Simulation summary

Calculations on the (10-10) surface of Sr2MgH6 (P-3m1) (14.1 Å film) with GGA-PBE yield an ionization potential of 2.8 eV.

Calculations on Zn₄Li₄AsP₃ (P-43m) with GGA-PBEsol yield a longitudinal wave velocity of the polycrystalline aggregate of 5.833 km/s, a polycrystalline transverse sound velocity of 3.594 km/s and a ΘD (elastic) of 472.0 K.

With GGA-PBE, we obtain for a (100)-oriented BiCuOTe surface (P4/nmm) (6.0 Å film) (remark: doubtful) an electron work function of 3.6 eV.

Calculations on CoLaSi (P4/nmm) with GGA-PBE yield a net magnetization of 0.1 μ_B/atom.

With PBE+D3(BJ), we obtain for a sheet of Hf2ZrTaSe8 (C2/m) (1 layer) a calculated band gap Eg of 0.0 eV.

With MACE-MPA-0 (machine-learned potential), we obtain for a neutral missing Al atom (site 2 of 3) in aluminum oxide (R-3) (40-atom cell, O-rich) a defect formation energy of 4.2 eV.

With GGA-PBEsol, we obtain for a (001)-oriented Al₃Ni₂Rh surface (C2/m) (18.7 Å film) an electron work function of 4.9 eV.

With GGA-PBEsol, we obtain for the (010) surface of TaNbO5 (Cm) (9.6 Å film) an ionization potential of 6.2 eV.

With SevenNet-l3i5 (machine-learned potential), we obtain for a 2D sheet of NiPtS₂ (R3m) (1 layer) (remark: doubtful: it includes the strain energy of another functional's geometry) a ΔEf of -0.1 eV/atom.

With GGA-PBE, we obtain for the (11-20) surface of GaAlAsSb (R3m) (8.5 Å film) an ionization potential of 4.9 eV.

With LDA, we obtain for S substituting for N (next to 6 Hf) in Hf3NbN4 (Pm-3m) (1 in 16) a mean density of states in a window of roughly ±0.4 eV centred on EF of 0.383 states/eV per atom.

With PET-OMat-S+D3(BJ) (machine-learned potential), we obtain for a 2D sheet of ZnPTe₃ (C2/m) (1 layer) a cleavage energy Ecl of 0.3 J m⁻².

Calculations on a neutral O interstitial in NaLi3S2 (Fd-3m) (24-atom cell) with optB88-vdW yield a net magnetic moment of the simulation cell (spin only) of 1.998 μB and a maximum spin magnetic moment on a single atom of 0.382 μB.

Calculations on the (11-20) surface of Cd2SSe (P3m1) (4.2 Å film) with HSE yield an electron affinity of 3.4 eV.

With MS2, we obtain for the (11-20) surface of SiSn (P63mc) (6.3 Å film, hydrogen-capped) an ionization potential of 5.3 eV.

With r²SCAN, we obtain for wulfenite (lead molybdate) an a-axis lattice constant of 5.455 Å and a c-axis length of 12.07 Å. In the lab, it shows a = 5.435, c = 12.11 Å (wulfenite).

With PBEsol+D3, we obtain for a (110)-oriented SnGeO₄ surface (I4₁md) (9.4 Å film) an electron affinity of 6.5 eV.

Calculations on the (110) surface of zinc-blende CdSe (F-43m) (6.5 Å film) with HSE06@PBE yield an electron affinity of 3.9 eV. As measured, CdSe (hexagonal, P63mc) has an electron affinity of 4.95 eV.

With GGA-PBE, we obtain for CdFe2Sb2P6O24 (R-3) an atomic volume of 13 Å³/atom.

Calculations on Sn replacing Ga in GaIn₃Br₃ (Pm-3m) (1 in 4) with GGA-PBE yield a substitutional energy of -0.5 eV.

With HSE06@PBE, we obtain for a (010)-oriented ZnHgCdS₃ surface (Cm) (8.1 Å film) a calculated smallest valence-to-conduction band gap at the same k-point of 2.349 eV.

With GGA-PBE, we obtain for the (111) surface of Mn3Ge (Pm-3m) (8.3 Å film) (remark: doubtful: it includes the strain energy of another functional's geometry) a surface energy σ of 1.9 J m⁻².

Calculations on pyrochlore lanthanum dititanate (Fd-3m) with r²SCAN yield a calculated band gap Eg of 3.3 eV. When La2Ti2O7 (monoclinic perovskite, P21) is measured, the band gap is 3.8 eV.

With LAK, we obtain for Te substituting for Cl in LiCl (P63mc) (1 in 24) a net magnetic moment of the simulation cell (spin only) of 1 μB and a maximum spin magnetic moment on a single atom of 0.445 μB.

Calculations on Hf2SiGeO8 (P-1) with GGA-PBE yield an atomic volume of 11 Å³/atom.

Calculations on a (0001)-oriented ilmenite-type lithium niobate surface (18.5 Å film) with GGA-PBEsol (remark: doubtful: it includes the strain energy of another functional's geometry) yield a surface energy σ of 0.3 J m⁻².

Calculations on MoCoSi (F-43m) with SCAN (remark: doubtful) yield a mean density of states in a window of roughly ±0.4 eV centred on EF of 0.842 states/eV per atom and a spin polarisation in the vicinity of the Fermi level of 65.72 %.

Calculations on a (010)-oriented PdPtGeSi surface (Pmc2₁) (6.1 Å film) with r2SCAN+SOC yield an electron work function of 4.3 eV.

Calculations on gallium arsenide with PBE+D3(BJ) yield an atomic volume of 23 Å³/atom. Measurements on it find a volume of 22.59 Å³/atom (diffraction).

Calculations on WRuO4 (Cmmm) with GGA-PBEsol yield a mean density of states in a window of roughly ±0.2 eV centred on EF of 0.455 states/eV per atom, a GH of 115.8 GPa and a VRH-averaged elastic modulus E of 305.5 GPa.

Calculations on the (001) surface of RuCoAl (Cmcm) (4.2 Å film) with GGA-PBEsol yield a surface energy σ of 2.1 J m⁻².

Calculations on δ1-molybdenum mononitride with GGA-PBEsol (remark: doubtful: it includes the strain energy of another functional's geometry) yield a ΔEf of -0.7 eV/atom. In the lab, MoN (phase not stated) shows a formation enthalpy of -70 kJ/mol.